First-principles data

* V5Sb4 in No. 87, (110) surface plane, 13.8 Å thick film: PET-OMat-S (machine-learned potential) surface energy σ 0.5 J m-2
* BaAu2SiSe4 in No. 23: PET-OMAD-S (machine-learned potential) (remark: without LO-TO splitting) highest Γ-point phonon frequency 398 cm^-1
* Zr2TaSnSe8 in No. 6, two-dimensional crystal, layer count 2: HSE06+D3(BJ) calculated VBM–CBM gap 0.0 eV
* Zr2WSi2 in P4/mbm, (100) surface, 6.7 Å film: r2SCAN calculated VBM–CBM gap 0.0 eV
* TaFeRhZn in F-43m, (110) surface, 10.6 Å film: PBEsol surface energy σ 2.6 J m-2
* Pt2NiCu3, slab cut parallel to the (001) plane, thickness: approx. 11 Å, indexing: ordered cell, substitution: Fe for outermost Cu: PBEsol work function Φ 5.2 eV
* TaMo3Se6Te2 in No. 156, substitutional Cl impurity at the Se site (site 1 of 6), substitution level 1/18: HSE06 (remark: doubtful) net magnetic moment of the simulation cell (spin only) 3.519 μB
* Fe3Sn in No. 225, substitutional Zn impurity at the Fe site (next to 4 Fe and 4 Sn), 16.7% Zn doping: PBEsol doped-site bond distance d_avg, averaged over the 8 nearest neighbours 2.709 angstrom, change in average atomic volume 4.567 %
* Fe3Al2Si3 in No. 2, substitutional Pd impurity at the Fe site (8-fold site), substitution level 1/12: r2SCAN+rVV10 net magnetic moment of the simulation cell (spin only) 2 μB, max. atomic spin moment ms 0.940 μB
* La2Ru3CoGa4 in No. 21, substitutional Ir impurity at the Ru site (site 2 of 3), substitution level 1/9: r2SCAN substitutional energy -1.0 eV
* scheelite-type ScVO4, (001) surface plane, 13.2 Å thick film: HISS calculated smallest direct gap 4.845 eV [experimental value: bulk ScVO4 (I41/amd): optical gap 3.49 eV (77 K, lowest band of the luminescence excitation spectrum)]
* Cs2TeCl4Br2 in No. 139, neutral Cs-site vacancy, calculated in a cell of 36 atoms: HSE06 (remark: doubtful) net magnetic moment of the simulation cell (spin only) 1 μB
* Fe3Co2Ni in P3m1, (11-20) surface, 7.3 Å film: HISS (remark: not the ground state) max. atomic spin moment ms 3.319 μB
* TaNb11 in No. 71, (001) surface plane, 9.8 Å thick film: vdW-DF2 (remark: doubtful: it includes the strain energy of another functional's geometry) surface energy σ 2.0 J m-2
* Ba2InO3Cl in No. 129, (100) surface plane, 10.5 Å thick film: vdW-DF VBM depth below vacuum 4.3 eV
* CaBe2P2 in P-3m1, (10-11) surface, 8.7 Å film: HSE06 conduction band minimum below the vacuum level 2.4 eV
* TiRu4NiAl2 in No. 166: optB88-vdW average DOS within approximately ±0.4 eV of the Fermi level 0.684 states/eV per atom
* PdAu2Cu2Zn2, (001) film, about 12 Å thick (on the ordered crystal's own axes), with In for the outermost Au: r2SCAN work function Φ 4.4 eV
* ZrAu2Ga in No. 225, (110) surface plane, 4.6 Å thick film: PBEsol work function Φ 4.4 eV
* Sr3Cu2Ga7 in No. 12: r2SCAN mean atomic volume 20 Å^3/atom
* In2Ga3As3Sb2 in No. 44, (100) surface plane, 4.2 Å thick film: PET-OMat-S+D3(BJ) (machine-learned potential) surface energy σ 0.5 J m-2
* CaC6 in No. 194, neutral C-site vacancy, calculated in a cell of 42 atoms: r2SCAN average DOS within approximately ±0.4 eV of the Fermi level 0.198 states/eV per atom
* K2Rh2SeS3 in Cm: HSE06 bulk modulus B0 69 GPa
* PbSn2S2Se in Cmc21: LAK hole effective mass mh* harmonically averaged over directions 0.379 m0